Calculated properties

With r2SCAN+rVV10, we obtain for tetragonal Na3SbS4 (P-421c) a ΔH_f of -0.94 eV atom⁻¹.
With r²SCAN, we obtain for CeRhGeN (P4/nmm) a ρ(300 K) for 8 nm × 8 nm wire from r2SCAN of 40.8 μΩ-cm.
With GGA-PBEsol, we obtain for Sc3GaS6 (Cmc21) a net magnetization of 0.00 μB/atom.
With r²SCAN, we obtain for NaSrNi2N2 (P-4m2) a density of 4.64 g/cm3, a decomposition energy (negative if stable) of 56 meV per atom, a crystal binding energy relative to isolated atoms of 3.96 eV atom⁻¹ and a total density of states (TDOS) at E_F of 0.36 per eV per atom.
With the Bethe-Salpeter equation for an X-ray absorption spectrum (on r2SCAN's bands), we obtain for cubic K2LiAlF6 (Fm-3m) a σ_abs at the first Li K-edge XAS peak (BSE) of 21.4 Mb.
With r2SCAN+D4, we obtain for YOBr (P4/nmm) a density of 4.99 g/cm3 and a decomposition energy (negative if stable) of -98 meV per atom.
With r²SCAN, we obtain for BaAg2S2 (I41/amd) a net magnetization of 0.00 μB/atom.
With r²SCAN, we obtain for Li2UMo2O10 (P-1) a ΔH_f of -2.52 eV atom⁻¹. Experimentally, Li2UMo2O10 (P-1) has a formation enthalpy of -3456 kJ/mol (powder, 298 K, HF solution calorimetry).
Calculations on TlCl (Cmcm) with r2SCAN+rVV10, averaged at 300 K yield an average hole effective mass of 0.55 m_e. Experimentally, TlCl (CsCl structure, Pm-3m) has a hole mass of 0.98 m_e (along perpendicular, polaron mass, X point).
With r2SCAN, averaged at 300 K, we obtain for alpha-MnSe an average hole effective mass of 0.38 m_e.
Calculations on Lu4B6O15 (R3) with r²SCAN yield a low-frequency dielectric constant of 7.3.
With HSE, we obtain for NaSnBr3 (R3c) a calculated E_gap of 3.07 eV.